Ga<sub>2</sub>S<sub>3</sub> [Imm2, orthorhombic], -0.5% biaxial strain in the (001) plane
functional: SCAN+rVV10
mean atomic volume: 21.2 A^3/atom
lab value: unstrained Ga2S3 (Cc): volume = 21.34 Å³/atom (294 K, diffraction)

Hg2Mg4SeTe5 [P3m1], -0.8% uniaxial strain along [11-20]
functional: DFT-r2SCAN
mean atomic volume: 33.2 A^3/atom

PdPt<sub>2</sub>Y [Cmmm, orthorhombic]
functional: DFT-HSE06
mean atomic volume: 17.1 A^3/atom

Co3IrGeSi3 [R3]
functional: DFT-PBEsol
mean atomic volume: 11.6 A^3/atom

zinc-blende BeS [F-43m, cubic], +1% biaxial strain in the (110) plane
functional: OFR2
mean atomic volume: 14.6 A^3/atom

Co3Al2Si [P4/mmm]
functional: DFT-PBEsol
mean atomic volume: 11.0 A^3/atom

AgMgRbTe<sub>2</sub> [I-4m2, tetragonal], -0.5% uniaxial strain along [001]
functional: PET-OMat-S (machine-learned potential)
mean atomic volume: 32.9 A^3/atom

AgZn<sub>2</sub>Zr [Fm-3m, cubic]
functional: DFT-r2SCAN
mean atomic volume: 16.6 A^3/atom

Ge3Si [Pmma], +1.5% biaxial strain in the (010) plane
functional: PET-MAD-S 1.6 (machine-learned potential)
mean atomic volume: 22.6 A^3/atom

ordered Ga<sub>0.2</sub>Al<sub>0.8</sub>As<sub>0.8</sub>P<sub>0.2</sub> [I-4m2, tetragonal]
functional: PET-OMat-S (machine-learned potential)
mean atomic volume: 23.0 A^3/atom

HfO<sub>2</sub> [Pca2<sub>1</sub>, orthorhombic]
functional: DFT-PBEsol
mean atomic volume: 11.0 A^3/atom
lab value: HfO2 (P21/c): volume = 11.53 Å³/atom (diffraction)

ordered Na<sub>2</sub>Se<sub>0.5</sub>S<sub>0.5</sub> [P4/mmm, tetragonal]
functional: DFT (LDA)
mean atomic volume: 23.1 A^3/atom

CdCu<sub>4</sub>Zr [F-43m, cubic]
functional: PET-OMat-S (machine-learned potential)
mean atomic volume: 14.6 A^3/atom

ordered CsIn<sub>0.5</sub>Ga<sub>0.5</sub>Se<sub>2</sub> [C2, monoclinic]
functional: DFT (LDA)
mean atomic volume: 33.0 A^3/atom

GeInSb<sub>2</sub> [R-3m, rhombohedral]
functional: LAK
mean atomic volume: 28.1 A^3/atom

Cs3H2F [Immm], -0.75% biaxial strain in the (001) plane
functional: DFT-r2SCAN
mean atomic volume: 29.9 A^3/atom